Calculated properties

At the DFT-PBE level, Zr2Ti3N5 (C2/m) (+0.75% biaxial strain in the (001) plane) shows a longest distance from Ti to its first shell of neighbours of 2.248 Å and a strain normal to the (001) plane of -0.447 %.
At the DFT-PBE level, AuAl5S8 (F-43m) (remark: doubtful) shows a mean electronic relative permittivity of 7.324 and a long-wavelength refractive index (mean over directions) of 2.706.
According to rev-vdW-DF2, Pb3Cd3S2Se4 (P4mm) has a volume of 26.2 Å³ per atom.
According to DFT-PBEsol, YSc2InN4 (Pmm2) (under biaxial strain of +1% in the (001) plane) has a hole mass (harmonic mean over directions) of 0.372 m_e, an energy relative to the unstrained cell of 2.931 meV/atom and a mean in-plane stress, positive in tension of 3.971 GPa.
At the DFT-PBE level, Fe2PtNi (P3m1) (at the lattice parameters of Ru2PtNi) shows a density of states within about 0.2 eV of the Fermi level of 1.151 states/eV per atom, a mean Fermi velocity of 2.631 10⁵ m/s, a spin polarisation near the Fermi level of -67.46 %, a largest spin moment on one atom of 2.871 μB, a Drude plasma energy (mean over directions) of 5.608 eV and a Drude plasma energy (in the basal plane) of 6.170 eV.
At the PET-OMAD-S (machine-learned potential) level, ordered Ge0.75Si1.25C (Pm) (under biaxial strain of +0.8% in the (100) plane) shows a volume of 13.5 Å³ per atom.
At the DFT-PBEsol level, FeIr3Sn4 (R3) (remark: not the ground state) shows a volume of 16.9 Å³ per atom.
At the DFT-PBE level, ZnSiN2 (P2_1/c) (at a pressure of 5 GPa) shows a calculated band gap of 3.39 eV.
At the DFT (LDA) level, Ba2CeWS6 (P4/mmm) (remark: doubtful) shows a density of states within about 0.2 eV of the Fermi level of 0.479 states/eV per atom.
At the PET-OMat-S (machine-learned potential) level, SiGe9 (Imm2) shows a shear modulus (Hill average) of 44.49 GPa, a Young's modulus (Hill average) of 106.3 GPa, a Poisson's ratio (Hill average) of 0.195, a Vickers hardness (empirical estimate) of 6.717 GPa, a longitudinal speed of sound in a polycrystal of 4.938 km/s and a transverse speed of sound in a polycrystal of 3.041 km/s.
At the HSE06@PBE level, an ultrathin sheet of MoSSe (in-plane εxx = εyy = +2%) shows a calculated band gap of 1.62 eV.
According to optB88-vdW, Co (Fm-3m) (-1.5% uniaxial strain along [110], other dimensions held) has a net magnetic moment of 1.59 μB per atom. When unstrained Co (fcc, Fm-3m) is measured, the saturation moment per atom is 1.7 μB (approximate value).
At the DFT-PBEsol level, ZrNb2MoN4 (P2/m) shows a mean distance from the Zr site to its 6 nearest neighbours of 2.271 Å.
According to PET-MAD-S 1.6 (machine-learned potential), ordered AlP0.2As0.4Sb0.4 (R3m) has a formation energy of -0.44 eV per atom.
According to DFT (LDA), RbAgF3 (Pm-3m) (under uniaxial strain of -0.5% in the [111] direction) has a lattice constant a of 4.256 Å, a density of 5.394 g/cm³, a mean distance to the nearest neighbour of 2.303 Å, a shortest distance from Rb to its first shell of neighbours of 3.002 Å, a longest distance from Rb to its first shell of neighbours of 3.016 Å and a mean transverse strain of 0.207 %.
At the DFT-PBEsol level, CoPtAl2 (P2/m) shows a volume of 12.8 Å³ per atom.
According to DFT-PBE, ordered Ga0.75Al0.25P (Pmm2) has a volume of 20.9 Å³ per atom.
According to HSE06@PBE, Ga2AlAs3 (P63mc) has a calculated band gap of 1.54 eV.
At the PW91 level, PtCu (R-3m) (at the lattice parameters of PtAg) shows a calculated band gap of 0.00 eV.
At the GW (G0W0@PBE) level, ordered W0.5Mo0.5SSe (P3m1) ((0001) biaxial strain, ε∥ = -4.5%, ε⊥ = 0) shows a calculated band gap of 1.15 eV. In the lab, W0.5Mo0.5SSe (alloy, P63/mmc) shows an optical gap of 1.74 eV (nanostructure, UV-Vis absorbance).
At the rev-vdW-DF2 level, NiAl2 (P-3m1) (remark: without LO-TO splitting) shows a highest zone-center phonon frequency of 348 cm⁻¹.
At the DFT-HSE06 level, GaAl2SbAs2 (P3m1) shows a calculated smallest direct gap of 0.559 eV.
According to DFT-PBE, PbHfO3 (I4/m) (+3% biaxial strain in the (001) plane) has a mean electron effective mass of 0.42 electron masses.
At the MACE-MPA-0 (machine-learned potential) level, beta-tin Ge (I4_1/amd) (remark: without LO-TO splitting) shows a highest zone-center phonon frequency of 131 cm⁻¹. In the lab, Ge (Fd-3m) shows a highest zone-centre phonon of 301 cm⁻¹ (Raman spectroscopy).